HSE predicts that GeS [P21/m] has a theoretical minimum direct band gap of 0.82 eV and a theoretical band gap with SOC of 0.46 eV. Measurements on GeS (Pnma) find a smallest direct gap of 1.59 eV (single crystal, 295 K, photoreflectance). Measurements on GeS (orthorhombic layered alpha-GeS, Pnma) find a band gap of 1.69 eV (0 K, optical absorption). r2SCAN+U gives cubic ordered Mg$_{0.5}$Cd$_{0.5}$Cr$_{2}$O$_{4}$ [No. 216] a theoretical minimum direct band gap of 2.89 eV. HSE gives Ra4Cu2Sc2O9 [Fmmm] a theoretical minimum direct band gap of 2.36 eV and a theoretical band gap with SOC of 2.27 eV. r2SCAN+rVV10 predicts that KAmAsS4 [P21/m] has a theoretical minimum direct band gap of 0.23 eV and a theoretical band gap with SOC of 0.00 eV. GW (G0W0 from r2SCAN) predicts that tetragonal MoLa$_{2}$O$_{6}$ [No. 121] has a theoretical minimum direct band gap of 6.05 eV, a quasiparticle weight at the valence band maximum of 0.76, a quasiparticle renormalization factor Z at the CBM of 0.79, a theoretical band gap with SOC of 5.81 eV and a theoretical direct gap E$_{g}$,dir with spin-orbit coupling included of 6.05 eV. As measured, it has a band gap of 3.65 eV (powder, absorption edge from reflection spectrum). HSE gives monoclinic OsLi$_{2}$O$_{5}$ [No. 9] a theoretical minimum direct band gap of 2.99 eV, a theoretical band gap with SOC of 2.82 eV and a theoretical direct gap E$_{g}$,dir with spin-orbit coupling included of 2.89 eV. HSE gives monoclinic CeRb$_{3}$Br$_{6}$ [No. 14] a theoretical minimum direct band gap of 4.85 eV. HSE predicts that hexagonal Ce$_{3}$B$_{2}$O$_{6}$Cl$_{3}$ [No. 176] has a theoretical minimum direct band gap of 4.54 eV. r2SCAN+U+rVV10 gives monoclinic CoAgKCl$_{6}$ [No. 5] a theoretical minimum direct band gap of 0.57 eV. HSE gives tetragonal TiBa$_{2}$S$_{4}$ [No. 139] a theoretical minimum direct band gap of 0.82 eV, a theoretical band gap with SOC of 0.63 eV and a theoretical direct gap E$_{g}$,dir with spin-orbit coupling included of 0.78 eV. GW (G0W0 from r2SCAN) gives VCl3 [P-1] a theoretical minimum direct band gap of 2.21 eV, a theoretical band gap with SOC of 2.10 eV, a quasiparticle weight at the valence band maximum of 0.67 and a quasiparticle renormalization factor Z at the CBM of 0.66. In the lab, VCl3 (R-3) shows a band gap of 2.08 eV (film, 1 layer, 4.3 K, scanning tunnelling spectroscopy). HSE gives tetragonal FeBiO$_{4}$ [No. 88] a theoretical minimum direct band gap of 1.02 eV and a theoretical band gap with SOC of 1.02 eV. HSE predicts that rhombohedral BiCaO$_{3}$ [No. 146] has a theoretical minimum direct band gap of 2.28 eV, a theoretical band gap with SOC of 1.67 eV and a theoretical direct gap E$_{g}$,dir with spin-orbit coupling included of 2.23 eV. HSE predicts that CaTeO4 [I41/a] has a theoretical minimum direct band gap of 4.14 eV, a theoretical band gap with SOC of 4.14 eV and a theoretical direct gap E$_{g}$,dir with spin-orbit coupling included of 4.14 eV. HSE gives tetragonal OsCs$_{2}$BrCl$_{5}$ [No. 107] a theoretical minimum direct band gap of 1.49 eV. HSE gives Ca10O(PO4)6 [P-6] a theoretical minimum direct band gap of 4.42 eV and a theoretical band gap with SOC of 4.42 eV. HSE predicts that rhombohedral Co$_{5}$CuO$_{8}$ [No. 166] has a theoretical minimum direct band gap of 2.12 eV. HSE predicts that orthorhombic CaYO$_{4}$B [No. 62] has a theoretical minimum direct band gap of 6.06 eV and a theoretical band gap with SOC of 6.06 eV. r²SCAN predicts that monoclinic K$_{3}$Rb$_{2}$CsF$_{6}$ [No. 12] has a theoretical minimum direct band gap of 6.51 eV. GW (G0W0 from r2SCAN) gives monoclinic disodium hexatitanate [No. 12] a theoretical minimum direct band gap of 4.92 eV, a quasiparticle weight at the valence band maximum of 0.73 and a quasiparticle renormalization factor Z at the CBM of 0.73. Measurements on Na2Ti6O13 (C2/m) find a band gap of 3.5 eV (powder). r2SCAN+U gives KNa2PuBr6 [R3] a theoretical minimum direct band gap of 2.02 eV and a theoretical band gap with SOC of 1.86 eV. r²SCAN gives trigonal Sr$_{6}$N$_{3}$Cl$_{2}$F [No. 164] a theoretical minimum direct band gap of 2.21 eV. HSE predicts that cubic OsZnBa$_{2}$O$_{6}$ [No. 225] has a theoretical minimum direct band gap of 1.16 eV. HSE gives monoclinic HgAsS$_{2}$ [No. 5] a theoretical minimum direct band gap of 2.46 eV, a theoretical band gap with SOC of 1.83 eV and a theoretical direct gap E$_{g}$,dir with spin-orbit coupling included of 2.44 eV. r2SCAN+rVV10 predicts that monoclinic YPbRbTe$_{3}$ [No. 11] has a theoretical minimum direct band gap of 1.23 eV and a theoretical band gap with SOC of 0.82 eV. GW (G0W0 from r2SCAN) predicts that trigonal Nd$_{2}$TeS$_{2}$ [No. 164] (remark: 4f levels left out) has a theoretical minimum direct band gap of 3.34 eV, a quasiparticle weight at the valence band maximum of 0.78, a quasiparticle renormalization factor Z at the CBM of 0.80, a theoretical band gap with SOC of 2.82 eV and a theoretical direct gap E$_{g}$,dir with spin-orbit coupling included of 3.23 eV. HSE predicts that rhombohedral Zr$_{7}$Ba$_{2}$O$_{16}$ [No. 148] has a theoretical minimum direct band gap of 5.66 eV and a theoretical band gap with SOC of 5.43 eV. HSE predicts that tetragonal ordered Cd$_{0.5}$Zn$_{0.5}$SiP$_{2}$ [No. 82] has a theoretical minimum direct band gap of 2.13 eV and a theoretical band gap with SOC of 2.13 eV. HSE predicts that monoclinic C$_{14}$H$_{14}$N$_{4}$O$_{4}$Zn [No. 9] has a theoretical minimum direct band gap of 4.34 eV and a theoretical band gap with SOC of 4.33 eV. r2SCAN+rVV10 predicts that triclinic C$_{16}$H$_{20}$ClNO$_{2}$ [No. 2] has a theoretical minimum direct band gap of 3.72 eV. r2SCAN+U gives Ba2Co2PaO6 [R-3m] a theoretical minimum direct band gap of 2.31 eV and a theoretical band gap with SOC of 2.20 eV. HSE predicts that trigonal Sr$_{3}$PoSe$_{2}$ [No. 164] has a theoretical minimum direct band gap of 2.67 eV, a theoretical band gap with SOC of 1.40 eV and a theoretical direct gap E$_{g}$,dir with spin-orbit coupling included of 1.96 eV.